DFT results

Compound  Symmetry  Case  Functional  Remark  Result  measured
FeZn13  C2/m  -  DFT (r2SCAN)  -  volume 13.9 Å³/atom  volume 14.66 Å³/atom (293 K, diffraction)
TiO2  P42nm, #102  -  rSCAN  -  calculated band gap 2.18 eV  TiO2 (anatase, I41/amd): band gap 3.2 eV (bulk value)
Pd2NiSi6  Immm, #71  -  DFT (r2SCAN)  doubtful: it includes the strain energy of another functional's geometry  formation energy -0.21 eV/atom  -
AlInN2  Cm  -  MACE-MPA-0 (machine-learned potential)  -  formation energy -0.65 eV/atom  -
TiWN  Cmmm, #65  -  PET-OMat-S (machine-learned potential)  -  lowest optical phonon at the zone centre (negative if imaginary) -118.2 cm⁻¹  -
In2Ga3P5  R3m, #160  at 6 GPa  DFT-PBEsol  -  volume 20.7 Å³/atom  -
SrHfO3  R3m, #160  -  AM05  -  calculated smallest direct gap 3.963 eV  SrHfO3 (Pnma): band gap 6.1 eV (film, spectroscopic ellipsometry)
Zr2Pt2S4Te3Se  -  sheet  DFT-PBE  doubtful  density of states within about 0.2 eV of the Fermi level 0.300 states/eV per atom  -
HfZrMo2N4  Pmm2  -  SevenNet-0 (machine-learned potential)  -  volume 11.1 Å³/atom  -
Pb2ZrGeO6  Amm2  -3.6% biaxial strain in the (100) plane  DFT-PBEsol  -  energy relative to the unstrained cell 16.70 meV/atom; mean in-plane stress, positive in tension -5.619 GPa  -
orthorhombic NiGe  Pnma, #62  +3% biaxial strain in the (001) plane  DFT-PBEsol  -  volume 13.4 Å³/atom  unstrained NiGe (Pnma): volume 13.40 Å³/atom (diffraction)
BaSrSi4  P2/m, #10  -  DFT-PBE  -  density of states within about 0.2 eV of the Fermi level 0.273 states/eV per atom  -
W2Se3Te  Pmm2  -  HSEsol  doubtful: it includes the strain energy of another functional's geometry  energy relative to the Pmn21 order 0.720 meV/atom  -
WMoSe2Te2  P-6m2, #187  +0.75% uniaxial strain along [1-100]  LAK  -  hole mass (harmonic mean over directions) 0.990 m_e  -
SnSi7  Pm  -  GFN1-xTB (tight binding)  -  bulk modulus 81 GPa  -
wurtzite CuCl  P63mc, #186  +0.8% uniaxial strain along [1-100]  r2SCAN+D3(BJ)  -  hole mass (harmonic mean over directions) 1.151 m_e; energy relative to the unstrained cell 0.096 meV/atom; uniaxial stress, positive in tension 0.191 GPa  unstrained CuCl (F-43m): hole mass 1.8 m_e (single crystal)
KAu3S2  C2/m, #12  -  DFT-PBE  -  volume 28.3 Å³/atom  -
zinc-blende SiGe  -  -  GFN1-xTB (tight binding)  -  mean electron effective mass 0.30 m_e  -
InAl5P2As4  Pmm2, #25  -  GFN1-xTB (tight binding)  -  lowest optical phonon at the zone centre (negative if imaginary) 28.53 cm⁻¹  -
BaMg2Pb  P4/mmm  -  LAK  -  density of states within about 0.2 eV of the Fermi level 0.562 states/eV per atom; mean Fermi velocity 5.645 10⁵ m/s  -
Ge4SSe3  Pm, #6  -  rev-vdW-DF2  -  volume 22.8 Å³/atom  -
Nb3CN2  C2/m, #12  -0.75% biaxial strain in the (001) plane  DFT-PBEsol  -  lattice constant a 10.25 Å; lattice constant b 3.089 Å; lattice constant c 8.819 Å; density 8.342 g/cm³; mean distance to the nearest neighbour 2.178 Å; shortest distance from C to its first shell of neighbours 2.169 Å  -
NaTlV2O6  C2/c, #15  -  PBE+U  -  net magnetic moment 0.00 μB/atom  -
Tl3AsSe3  R3m, #160  -2% biaxial strain in the (10-10) plane  PET-MAD-S 1.6 (machine-learned potential)  -  volume 30.1 Å³/atom  unstrained Tl3AsSe3 (R3m): volume 28.50 Å³/atom (diffraction)
zinc-blende SnGe  -  -  DFT-PBE  -  shear modulus (Hill average) 29.32 GPa; Young's modulus (Hill average) 72.62 GPa; elastic constant C11 74.53 GPa; elastic constant C12 32.16 GPa; elastic constant C44 36.45 GPa  -
BaSrMn2O6  P-6m2  spins alternating (0001) planes  DFT (r2SCAN)  -  density 5.447 g/cm³; mean distance to the nearest neighbour 2.064 Å  -
BiSbTe3  -  atomically thin sheet  MS2  -  electron affinity 4.30 eV  -
Ru3Ge  Pm-3m  -  DFT-PBEsol  -  bulk modulus 275 GPa  -
MgHgTe2  R3m, #160  -  DFT-PBEsol  -  volume 34.0 Å³/atom  -
cubic Laves phase YCo2  -  -  DFT-PBEsol  -  volume 14.6 Å³/atom  volume 15.65 Å³/atom (diffraction)
ZrMoC2  R-3m, #166  -  DFT-PBE  -  calculated band gap 0.00 eV  -
β-InSe  -  -  PBE+D2  -  volume 28.5 Å³/atom  -